First-principles data

TaNb8 (I4/mmm), (100) surface, 9.8 Å film
functional: r²SCAN+SOC
remark: doubtful: it includes the strain energy of another functional's geometry
surface energy: 2.42 J/m²

Y4SiGeS2 (I-4m2), (100) surface, 14.1 Å film
functional: DFT-r2SCAN
work function: 3.75 eV

MgY3Cu8 (Cm), V_{Y}× defect (next to 12 Cu, 1 Mg and 3 Y), 36-atom cell, from the pure elements
functional: DFT-PBEsol
defect formation energy: 0.97 eV

Cs3GaF6 (R-3)
functional: PET-MAD-S 1.6 (machine-learned potential)
volume: 20.7 Å³ per atom
measured: Cs3GaF6 (Fm-3m): volume 21.08 Å³/atom (diffraction)

In5GaAs3Sb3 (Cm), V_{Sb}× defect (next to 4 In), 36-atom cell, from the pure elements
functional: DFT-PBEsol
remark: doubtful
defect formation energy: 1.84 eV

Ir2Co5 (R-3m)
functional: DFT-r2SCAN
net moment: 1.50 μB per atom

HfTiPd4Al2 (P-6m2), (11-20) surface, 4.2 Å film
functional: DFT-PBEsol
surface energy: 1.86 J/m²

Pd8Cu3 (C2/m)
functional: DFT-r2SCAN
volume: 14.1 Å³ per atom

Ti3IrO (I4/mcm), Fe substituting for Ir, 1 in 8
functional: SOGGA
remark: doubtful: it includes the strain energy of another functional's geometry
substitution energy: 1.47 eV

Ti2Pd2Sn (R-3m), (10-11) surface, 3.7 Å film
functional: DFT-PBEsol
work function: 3.66 eV

BaLa2S4 (Cmcm), neutral F interstitial, 28-atom cell, from the pure elements
functional: SevenNet-0 (machine-learned potential)
defect formation energy: -3.26 eV

ilmenite-type CaSnO3, Ag_{Ca} defect, 1 in 8
functional: DFT-r2SCAN
substitution energy: 7.36 eV

Ta5Ru6Pt (Immm)
functional: BEEF-vdW
density of states within about 0.4 eV of the Fermi level: 0.630 states/eV per atom

VFeIrRh (I-4m2), Ni_{Fe} defect, 1 in 8
functional: DFT-PBEsol
remark: doubtful
lattice constant a: 3.787 Å
lattice constant c: 7.155 Å
mean distance from the doped site to its 12 nearest neighbours: 2.630 Å
change in volume per atom: -0.267 %

Sn2Si3C2Ge3 (I-4m2), (100) surface, 3.7 Å film
functional: DFT-HSE06
remark: doubtful: the cells may differ in a second way, such as a distortion that only some of them made, so their differences needn't come from the stated change
work function: 4.52 eV

In2PSb (I-42d)
functional: DFT-r2SCAN
energy of formation: -0.29 eV per atom

C15 TaCr2, Pt_{Ta} defect, 1 in 8
functional: optB88-vdW
density of states within about 0.4 eV of the Fermi level: 1.043 states/eV per atom

trirutile ZnTa2O6, C_{O} defect (site 1 of 2), 8.33% C
functional: DFT-PBEsol
remark: doubtful: two programs disagree under PBEsol
largest spin moment on one atom: 0.947 μB

Sr2PtIn6 (P-3m1), (10-10) surface, 5.7 Å film
functional: HSEsol
remark: doubtful: it includes the strain energy of another functional's geometry
surface energy: 0.57 J/m²

Y6GaAs2, (10-10)-cut slab, about 14 Å thick (on the ordered crystal's own axes), with Lu for the outermost Y
functional: DFT-PBEsol
work function: 3.03 eV

TaPd2Cu (P4/mmm)
functional: DFT-PBEsol
density of states within about 0.4 eV of the Fermi level: 0.610 states/eV per atom

LaPtAu3 (Imm2)
functional: optB88-vdW
remark: doubtful: it includes the strain energy of another functional's geometry
energy of formation: -0.61 eV per atom

MgPdNiO4 (Imma), Pt_{Pd} defect, 1 in 4
functional: DFT-r2SCAN
density of states within about 0.4 eV of the Fermi level: 0.182 states/eV per atom
spin polarisation near the Fermi level: 31.27 %
net spin moment of the cell: 7.868 μB
largest spin moment on one atom: 1.655 μB

AlBN2 (R3m), (11-20) surface, 5.7 Å film
functional: DFT-HSE06
calculated band gap: 3.92 eV